Calculated properties

When Mg3Y2Sc (P4/mmm) is calculated with PBEsol, the elastic constant C33 is 56.77 GPa, the elastic constant C44 is 43.55 GPa and the Poisson's ratio (Hill average) is 0.289.
When AgAl₂AsSe₂ (I-4m2) is calculated with PBE0, the calculated smallest direct gap is 2.563 eV.
We ran rev-vdW-DF2 on TiTaZn₄ (P4/mmm) and found that its volume is 15.0 Å³ per atom.
When Pt₇Ga (Fm-3m) (at the lattice parameters of Rh₇Ga) is calculated with HSE06 (remark: doubtful), the density of states within about 0.2 eV of the Fermi level is 0.819 states/eV per atom.
We ran HSE06 on NiB₂ (Pmmn) and found that its lowest optical phonon at the zone centre (negative if imaginary) is 125.4 cm⁻¹.
We ran LDA on La₂AlTe (Cmcm) and found that its density of states within about 0.2 eV of the Fermi level is 0.873 states/eV per atom.
When SrCu₂Sn₂ (C2/m) (+2% uniaxial deformation along [001]) is calculated with HSE06, the lowest optical phonon at the zone centre (negative if imaginary) is 90.25 cm⁻¹.
We ran PBEsol on ordered SrMo₀.₅W₀.₅O₃ (P-1) and found that its density of states within about 0.4 eV of the Fermi level is 0.346 states/eV per atom and its highest zone-centre vibration of the computed cell is 741.6 cm⁻¹.
When ordered Ba₀.₅Ca₂.₅SiO (Imm2) is calculated with HLE16, the electron effective mass is 0.29 electron masses.
We ran MACE-MPA-0 (machine-learned potential) on GdSiO (C2/m) and found that its volume is 17.8 Å³ per atom.
We ran PET-OMAD-S (machine-learned potential) on Ca₃ZnO₄ (Pm-3m) and found that its volume is 12.6 Å³ per atom.
When ordered Ba₀.₅Sr₁.₅MgAsP (Cm) is calculated with HSE06, the calculated band gap is 1.74 eV.
We ran r2SCAN on RhCu₂Ga (P4/mmm) (+1% uniaxial deformation along [110]) and found that its density of states within about 0.2 eV of the Fermi level is 0.218 states/eV per atom, its mean Fermi velocity is 6.932 10⁵ m/s, its energy relative to the unstrained cell is 1.001 meV/atom and its uniaxial stress, positive in tension is 2.443 GPa.
When SiO₂ (Ibam) is calculated with rigid-ion Morse (force field), the volume is 12.1 Å³ per atom. Experiment gives SiO2 (P3121) a volume of 12.58 Å³/atom (diffraction).
We ran MACE-MPA-0 (machine-learned potential) on Y₂CuZnAs₂O₂ (P-4m2) and found that its formation energy is -1.83 eV per atom.
We ran GW (G0W0@PBE) on ordered Mg₀.₅Zn₀.₅Se (R3m) (-3.6% equibiaxial strain in (0001)) and found that its calculated smallest direct gap is 2.962 eV.
We ran LDA on TiAs (P-6m2) (-3% equibiaxial strain in (0001)) and found that its volume is 16.0 Å³ per atom.
When PtIrCu2 (Fm-3m) (on the lattice of PtAgCu2) is calculated with r2SCAN, the density of states within about 0.2 eV of the Fermi level is 1.230 states/eV per atom, the mean Fermi velocity is 2.667 10⁵ m/s, the spin polarisation near the Fermi level is -58.56 % and the largest spin moment on one atom is 0.801 μB.
When In2Ga3P2As3 (Imm2) (-1% biaxial strain in the (001) plane) is calculated with PBEsol, the energy relative to the unstrained cell is 1.546 meV/atom and the mean in-plane stress, positive in tension is -1.059 GPa.
When wurtzite MgO (P6₃mc) is calculated with PBEsol, the mean lattice thermal conductivity at 300 K is 94.39 W/(m K), the lattice thermal conductivity across the c axis at 300 K is 86.47 W/(m K), the lattice thermal conductivity along the c axis at 300 K is 110.2 W/(m K) and the mean lattice thermal conductivity at 300 K with a single isotope of each element is 103.7 W/(m K). Experimentally, MgO (Fm-3m) has a thermal conductivity of 36 W/(m K) (approximate value). Experimentally, MgO (cubic, Fm-3m) has a thermal conductivity of 37.7 W/(m K) (311 K).
When CuGaS2 (P-4m2) (on the lattice of CuGaSe2) is calculated with PBEsol, the lowest optical phonon at the zone centre (negative if imaginary) is 78.63 cm⁻¹.
We ran r2SCANh on CsTlGeCl₅Br (Imm2) and found that its volume is 29.1 Å³ per atom.
When ordered Cs₀.₅K₀.₅LaO₂ (P-6m2) is calculated with DD-RSH-CAM, the calculated band gap is 5.73 eV.
We ran mBEEF on NaAlMo₂O₈ (P-3m1) (remark: doubtful) and found that its electron effective mass is 2.82 electron masses.